DFT results

Compound; Symmetry; Case; experimental value; Method; Remark; Result
Ac2ZnHg; Fm-3m; -; -; DFT (LDA); -; lowest optical-branch frequency at the BZ center (negative for an imaginary mode) 67.36 1/cm
B6TiW2; R-3m; -; -; DFT-r2SCAN; -; calculated band gap 0.0 eV
Cs3Sb (tricesium antimonide); Fm-3m; 2 GPa; -; PBE+D3; -; lowest optical-branch frequency at the BZ center (negative for an imaginary mode) 57.31 1/cm
T-phase silver metaniobate; -; biaxial ε_∥ = -1%, (001) plane; unstrained AgNbO3 (Pbcm): volume 12.15 Å³/atom (292 K, diffraction); DFT-PBEsol; -; average volume per atom 12 A^3/atom
Ga2InP3; Cmc21; -; -; PW91; -; calculated band gap 0.9 eV
CCr2Mo2N3; P-6m2; ordered, space group P-6m2, 15% unlike pairs; -; DFT (LDA); doubtful: it includes the strain energy of another functional's geometry; enthalpy of formation -0.7 eV atom⁻¹
CdHgSTe; R3m; -; -; PET-OMat-S (machine-learned potential); without LO-TO splitting; ω_max(Γ) 220 1/cm
CsMn2P2; I4/mmm; ferromagnetic (110) planes stacked antiferromagnetically; -; DFT-r2SCAN; doubtful: it includes the strain energy of another functional's geometry; E − E_FM (FM-initialized reference) 97.83 meV per Mn atom